{"compound": "Ge10SiC", "space_group": "No. 8", "method": "HSE06", "density of states N(E) averaged over approximately EF ± 0.4 eV [states/eV per atom]": 0.053}
{"compound": "Ca2LaYMg4Si4", "space_group": "No. 12", "method": "HSE06", "density of states N(E) averaged over approximately EF ± 0.4 eV [states/eV per atom]": 0.285}
{"compound": "ordered Nb0.5Ta0.5S1.75Te0.25", "space_group": "No. 6", "method": "HSE06+D3(BJ)", "density of states N(E) averaged over approximately EF ± 0.4 eV [states/eV per atom]": 0.429}
{"compound": "Al3B5Sb5As3", "space_group": "No. 156", "method": "TPSS", "density of states N(E) averaged over approximately EF ± 0.4 eV [states/eV per atom]": 0.142}
{"compound": "Hf6PtSn", "space_group": "P-3", "system": "+1.5% biaxial strain in the (0001) plane", "method": "r²SCAN", "density of states N(E) averaged over approximately EF ± 0.4 eV [states/eV per atom]": 0.787, "ΔE vs. the undeformed cell [meV per atom]": 6.350, "mean in-plane stress (negative in compression) [GPa]": 3.242}
{"compound": "YCu2P2Te2O4", "space_group": "No. 139", "method": "rev-vdW-DF2", "density of states N(E) averaged over approximately EF ± 0.4 eV [states/eV per atom]": 0.241}
{"compound": "Ga5AlN2As4", "space_group": "Cm", "system": "-1.5% uniaxial strain along [001]", "method": "PBEsol", "remark": "doubtful: the average over energy may be far from the value at the Fermi level itself, and can even change the other way", "density of states N(E) averaged over approximately EF ± 0.4 eV [states/eV per atom]": 0.043}
{"compound": "In7Pb5", "space_group": "No. 25", "system": "biaxially strained by +2.25% in the (001) plane, cell otherwise fixed", "method": "r²SCAN+SOC", "density of states N(E) averaged over approximately EF ± 0.4 eV [states/eV per atom]": 0.466, "mean in-plane stress (negative in compression) [GPa]": 1.742}
{"compound": "ordered Ta0.25Nb0.75S1.25Te0.75", "space_group": "No. 156", "method": "HSE06+D3(BJ)", "density of states N(E) averaged over approximately EF ± 0.4 eV [states/eV per atom]": 0.559}
{"compound": "bismuth monosulfide (BiS)", "space_group": "No. 164", "method": "LDA", "remark": "doubtful", "density of states N(E) averaged over approximately EF ± 0.4 eV [states/eV per atom]": 0.154}
{"compound": "Ti2Sb", "space_group": "No. 62", "method": "LDA", "density of states N(E) averaged over approximately EF ± 0.4 eV [states/eV per atom]": 0.992}
{"compound": "Ta2Nb9", "space_group": "C2/m", "system": "+4.5% uniaxial strain along [001], other dimensions held", "method": "r²SCAN", "density of states N(E) averaged over approximately EF ± 0.4 eV [states/eV per atom]": 1.428, "ΔE vs. the undeformed cell [meV per atom]": 22.80, "uniaxial tensile stress (negative in compression) [GPa]": 8.790}
{"compound": "Au3Ag4Cu2Sn3", "space_group": "No. 156", "method": "r²SCAN", "density of states N(E) averaged over approximately EF ± 0.4 eV [states/eV per atom]": 0.330}
{"compound": "SnSi7C3Ge5", "space_group": "No. 160", "method": "SCAN+rVV10", "density of states N(E) averaged over approximately EF ± 0.4 eV [states/eV per atom]": 0.089}
{"compound": "ordered SnS1.25Se0.5Te0.25", "space_group": "No. 156", "system": "under uniaxial strain of -0.75% in the [11-20] direction", "method": "SOGGA", "density of states N(E) averaged over approximately EF ± 0.4 eV [states/eV per atom]": 0.162}
{"compound": "NbWAl6", "space_group": "No. 65", "method": "LAK", "density of states N(E) averaged over approximately EF ± 0.4 eV [states/eV per atom]": 0.317}
{"compound": "InSnBi", "space_group": "No. 62", "system": "(010) in-plane biaxial strain of +1%", "method": "r²SCAN", "density of states N(E) averaged over approximately EF ± 0.4 eV [states/eV per atom]": 0.523}
{"compound": "CoPt2Ni3Si6", "space_group": "No. 99", "system": "under uniaxial strain of +1% in the [110] direction", "method": "SG4", "density of states N(E) averaged over approximately EF ± 0.4 eV [states/eV per atom]": 0.300, "ΔE vs. the undeformed cell [meV per atom]": 1.110, "uniaxial tensile stress (negative in compression) [GPa]": 2.938}
{"compound": "U2RuGa8", "space_group": "No. 123", "system": "+2.4% axial strain along [001] at fixed cross-section", "method": "mBEEF", "remark": "not the ground state", "density of states N(E) averaged over approximately EF ± 0.4 eV [states/eV per atom]": 0.757, "electron spin polarization in an energy window around EF [%]": 34.58}
{"compound": "Cu2SnTe3", "space_group": "Cmc21", "system": "+2% biaxial strain in the (001) plane, other dimensions held", "method": "r²SCAN", "density of states N(E) averaged over approximately EF ± 0.4 eV [states/eV per atom]": 0.281, "ΔE vs. the undeformed cell [meV per atom]": 7.864, "mean in-plane stress (negative in compression) [GPa]": 2.204}
{"compound": "Y6TaO12", "space_group": "No. 148", "method": "r²SCAN", "density of states N(E) averaged over approximately EF ± 0.4 eV [states/eV per atom]": 0.534}
{"compound": "CoNi2Cu3Al6", "space_group": "No. 6", "system": "biaxially strained by +4.5% in the (001) plane, cell otherwise fixed", "method": "PBEsol", "density of states N(E) averaged over approximately EF ± 0.4 eV [states/eV per atom]": 0.338, "electron spin polarization in an energy window around EF [%]": -4.40, "maximum local spin moment [Bohr magnetons]": 0.265, "ΔE vs. the undeformed cell [meV per atom]": 48.34, "mean in-plane stress (negative in compression) [GPa]": 12.68}
{"compound": "MgY2Ni9", "space_group": "R3m", "system": "-0.75% biaxial strain in the (10-10) plane", "method": "HSE06", "density of states N(E) averaged over approximately EF ± 0.4 eV [states/eV per atom]": 0.267, "electron spin polarization in an energy window around EF [%]": 4.03, "maximum local spin moment [Bohr magnetons]": 0.677}
{"compound": "CsRbF4", "space_group": "Cmmm", "method": "r²SCAN", "density of states N(E) averaged over approximately EF ± 0.4 eV [states/eV per atom]": 0.722}
{"compound": "ordered IrNiCuAl0.5Ga2.5", "space_group": "No. 107", "system": "at 8 gigapascals", "method": "PBEsol", "density of states N(E) averaged over approximately EF ± 0.4 eV [states/eV per atom]": 0.292}
{"compound": "La6As2SbBi3", "space_group": "No. 12", "system": "(010) in-plane biaxial strain of -1%", "method": "optB88-vdW", "density of states N(E) averaged over approximately EF ± 0.4 eV [states/eV per atom]": 0.214}
{"compound": "Cu3Si2GeP6", "space_group": "No. 5", "method": "HSE06", "density of states N(E) averaged over approximately EF ± 0.4 eV [states/eV per atom]": 0.258}
{"compound": "ordered TaSnS3.5Se0.5", "space_group": "No. 156", "system": "under +4.5% shear between [11-20] and [1-100]", "method": "LDA", "density of states N(E) averaged over approximately EF ± 0.4 eV [states/eV per atom]": 0.313}
{"compound": "ZrAuSn", "space_group": "No. 62", "method": "revTPSS", "density of states N(E) averaged over approximately EF ± 0.4 eV [states/eV per atom]": 0.462}
{"compound": "CaIn5O8", "space_group": "No. 216", "system": "at 10 gigapascals", "method": "r²SCAN", "density of states N(E) averaged over approximately EF ± 0.4 eV [states/eV per atom]": 0.082}
{"compound": "Co2PtCu8", "space_group": "No. 12", "method": "r²SCAN", "density of states N(E) averaged over approximately EF ± 0.4 eV [states/eV per atom]": 0.473, "electron spin polarization in an energy window around EF [%]": -37.29, "maximum local spin moment [Bohr magnetons]": 1.936}
{"compound": "CuRh2O4", "space_group": "Fd-3m", "method": "PBEsol", "density of states N(E) averaged over approximately EF ± 0.4 eV [states/eV per atom]": 0.896, "electron spin polarization in an energy window around EF [%]": -16.34, "maximum local spin moment [Bohr magnetons]": 0.208, "measured": "CuRh2O4 (I41/amd): ordered moment = 0.56 μB (for Cu, reduced by quantum fluctuations, at 4 K, by neutron diffraction, on a powder)"}